Simulation summary

4H-SnS2, [1-100]–[11-20] shear strain: +1.5% | r2SCAN+D3(BJ) (remark: without LO-TO splitting) | highest phonon wavenumber at q = 0 (without LO–TO splitting): 363 cm-1 [expt.: unstrained SnS2 (P-3m1): highest zone-centre phonon 339 cm⁻¹ (single crystal, room-temperature far-infrared reflectivity)]
Ti2Ge5C7 (R3m), +2.4% (0001) biaxial strain, out-of-plane dimension fixed | r²SCAN (remark: without LO-TO splitting) | highest phonon wavenumber at q = 0 (without LO–TO splitting): 749 cm-1
Sr2CaIn3Bi6 (C2/m), +1.5% shear strain between [001] and [010] | PBEsol (remark: without LO-TO splitting) | highest phonon wavenumber at q = 0 (without LO–TO splitting): 149 cm-1
W2Cr3Mo intermetallic (Amm2) | PBEsol (remark: without LO-TO splitting) | highest phonon wavenumber at q = 0 (without LO–TO splitting): 318 cm-1
Hg5S2Te3 (R3m) | PET-OMat-S (machine-learned potential) (remark: without LO-TO splitting) | highest phonon wavenumber at q = 0 (without LO–TO splitting): 235 cm-1
gray tin (Sn), biaxially strained by -1% in the (110) plane | LDA (remark: without LO-TO splitting) | highest phonon wavenumber at q = 0 (without LO–TO splitting): 198 cm-1 [expt.: Sn (diamond cubic (alpha-Sn), Fd-3m): highest zone-centre phonon 198 cm⁻¹ (film, 300 K, Raman spectroscopy)]
strontium titanium carbide SrTi2C2 (I4/mmm) | HISS (remark: without LO-TO splitting) | highest phonon wavenumber at q = 0 (without LO–TO splitting): 589 cm-1
2H-VTe2 | vdW-DF2 (remark: without LO-TO splitting) | highest phonon wavenumber at q = 0 (without LO–TO splitting): 245 cm-1
BaIn2 intermetallic (Imma) | MACE-MPA-0 (machine-learned potential) (remark: without LO-TO splitting) | highest phonon wavenumber at q = 0 (without LO–TO splitting): 130 cm-1
scandium lithium oxide ScLiO2 (P6_3/mmc) | MACE-MPA-0 (machine-learned potential) (remark: without LO-TO splitting) | highest phonon wavenumber at q = 0 (without LO–TO splitting): 893 cm-1
Fe3PbGe2 (P-6m2) | r²SCAN (remark: without LO-TO splitting) | highest phonon wavenumber at q = 0 (without LO–TO splitting): 271 cm-1
HP1-SiS2 | LDA (remark: without LO-TO splitting) | highest phonon wavenumber at q = 0 (without LO–TO splitting): 588 cm-1 [expt.: SiS2 (bulk chain structure of edge-sharing tetrahedra, Ibam): highest zone-centre phonon 630 cm⁻¹ (Raman)]
Na3SeO4H (P-43m) | MACE-MPA-0 (machine-learned potential) (remark: without LO-TO splitting) | highest phonon wavenumber at q = 0 (without LO–TO splitting): 785 cm-1
Ba2SH2 (I4/mmm) | N12 (remark: without LO-TO splitting) | highest phonon wavenumber at q = 0 (without LO–TO splitting): 888 cm-1
cesium potassium sodium phosphide CsKNaP (P-3m1) | r²SCAN (remark: without LO-TO splitting) | highest phonon wavenumber at q = 0 (without LO–TO splitting): 180 cm-1
VTaNbIr intermetallic (F-43m), fixed TiTaNbIr cell | HSE06 (remark: without LO-TO splitting) | highest phonon wavenumber at q = 0 (without LO–TO splitting): 226 cm-1